First-principles data

## epsilon-indium(II) selenide, -2.4% biaxial strain in the (0001) plane, other dimensions held
PBE+D3(BJ) results
remark: without LO-TO splitting
highest-frequency Γ mode without LO–TO splitting: 233 1/cm
measured: unstrained InSe (P-6m2): highest zone-centre phonon = 226 cm⁻¹ (Raman scattering)

## MnVO4 (P2_1/c)
DFT-PBE results
mean density of states in a window of roughly ±0.4 eV centred on EF: 0.352 states/eV per atom
spin polarization near EF: 55.93 %
maximum spin magnetic moment on a single atom: 2.736 μB

## W5GeSi2 (Ima2), +2.4% biaxial strain in the (100) plane, other dimensions held
PET-MAD-S 1.6 (machine-learned potential) results
elastic strain energy: 30.47 meV/atom
average in-plane stress (tensile positive): 13.22 GPa

## TiTaNb2Ru4 (Amm2)
MS2 results
calculated E_gap: 0.00 eV

## AuAlTe2 (P3m1), -3.6% biaxial strain in the (0001) plane
MACE-MPA-0 (machine-learned potential) results
elastic strain energy: 14.99 meV/atom
average in-plane stress (tensile positive): -2.166 GPa

## Ag3CuIn2Sn2 (Pm), +2.4% biaxial strain in the (100) plane
PET-OMat-S (machine-learned potential) results
elastic strain energy: 2.457 meV/atom
average in-plane stress (tensile positive): 0.789 GPa

## B2 CoGa, -4.5% biaxial strain in the (001) plane
DFT (LDA) results
mean density of states in a window of roughly ±0.2 eV centred on EF: 0.455 states/eV per atom
⟨vF⟩: 4.488 10⁵ m/s
elastic strain energy: 17.39 meV/atom

## MnFeCo3Ni3 (R-3m)
MEAM (force field) results
K0: 204 GPa